{"formula": "rock-salt CdS", "sg": "Fm-3m", "xc": "PBEsol", "remark": "without LO-TO splitting", "highest-frequency Γ mode without LO–TO splitting [cm^-1]": 143, "experiment": "CdS (F-43m): highest zone-centre phonon 246 cm⁻¹ (film, 4.1 nm, 100 K, in situ resonant Raman)"}
{"formula": "SrAuP", "sg": "P-6m2, hexagonal", "xc": "RPA@r²SCAN", "ΔEf [eV/atom]": -0.93}
{"formula": "Ir2CuAl", "sg": "P4mm, tetragonal", "xc": "MS-B86bl", "ΔEf [eV/atom]": -0.20}
{"formula": "CsCaInBr2Cl4", "sg": "C2, monoclinic", "xc": "DD-r²SCANH", "calculated band gap [eV]": 6.73}
{"formula": "MgSiAsP", "sg": "I212121", "xc": "PBEsol", "direction-averaged hole mass mh (harmonic mean) [m_e]": 0.280, "G_VRH [GPa]": 29.35, "Young's modulus (Voigt–Reuss–Hill average) [GPa]": 77.05, "ω_max(Γ) of the simulation cell [cm^-1]": 464.5, "mixing enthalpy with respect to I-42d MgSiP2 and I-42d MgSiAs2 [meV atom⁻¹]": 4.813, "Poisson's ratio (Hill)": 0.313}
{"formula": "zinc blende indium nitride", "xc": "HSE06", "calculated Eg^dir [eV]": 0.539, "experiment": "band gap 0.61 eV (zincblende, direct)"}
{"formula": "3R-niobium diselenide", "xc": "r²SCAN+D3(BJ)", "length of lattice vector a [angstrom]": 3.458, "lattice parameter c [angstrom]": 19.16, "crystal density [g cm⁻³]": 6.299, "average nearest-neighbor distance ⟨dNN⟩ [angstrom]": 2.597, "mean interatomic distance between selenium and its 3 nearest neighbouring atoms [angstrom]": 2.598, "experiment": "a = 3.459 Å (3R); NbSe2 (2H, P63/mmc): density 6.3 g/cm³"}
{"formula": "CrRu2In", "sg": "R-3m, rhombohedral", "xc": "HSE06", "remark": "not the ground state; doubtful", "V/N [A^3/atom]": 15.1}
{"formula": "HgCdTe2", "sg": "P3m1, trigonal", "xc": "LDA", "DOS within ~0.2 eV of EF [states/eV per atom]": 0.586}
{"formula": "Zr3Mg2", "sg": "R-3m, rhombohedral", "case": "fixed Ti3Mg2 cell", "xc": "MACE-MPA-0 (machine-learned potential)", "lowest ω_opt(Γ) (< 0 if imaginary) [cm^-1]": 127.7}
{"formula": "SrPtO3", "sg": "P6322, hexagonal", "xc": "PBEsol", "bulk modulus B0 [GPa]": 98}
{"formula": "CdI2-type hafnium diselenide", "case": "+1% strain along the [0001] axis, no transverse cell relaxation", "xc": "HSE06+D3(BJ)", "calculated band gap [eV]": 1.16, "experiment": "unstrained HfSe2 (1T octahedral layered, P-3m1): band gap 1.13 eV"}
{"formula": "Y3TiB8", "sg": "P6/mmm, hexagonal", "xc": "r2SCAN", "bulk modulus B0 [GPa]": 182}
{"formula": "Pd3In", "sg": "Pm-3m, cubic", "case": "+1.5% biaxial strain parallel to (111)", "xc": "PBEsol", "lowest ω_opt(Γ) (< 0 if imaginary) [cm^-1]": 117.6}
{"formula": "In2SnPb", "sg": "I-4m2", "case": "-1% uniaxial strain along [010]", "xc": "PET-OMAD-S (machine-learned potential)", "remark": "doubtful: it relaxed to a cell whose proportions differ from the given one's by over 8%", "V/N [A^3/atom]": 27.0}
{"formula": "Ca3TaN3", "sg": "Cmcm, orthorhombic", "xc": "HSE12s", "calculated Eg^dir [eV]": 1.185}